Calculated properties

rhombohedral Mn2GaB6 in R-3m, no. 166 was studied in r²SCAN+rVV10, where its volume equals 9 Å³ per atom.

Within HSE06 hybrid DFT, tetragonal Ti3C2N in I4/mmm, no. 139 is found to have a volume of 10 Å³ per atom.

Within r2SCAN meta-GGA, BaSrCuO2Se in I4/mmm (+1.5% biaxial strain in the (001) plane) is found to have a volume of 19 Å³ per atom.

Within PET-OMat-S (machine-learned potential), BeCl2 in I-42d is found to have a volume of 22 Å³ per atom. Experimentally, BeCl2 (Ibam) has a volume of 22.58 Å³/atom (diffraction).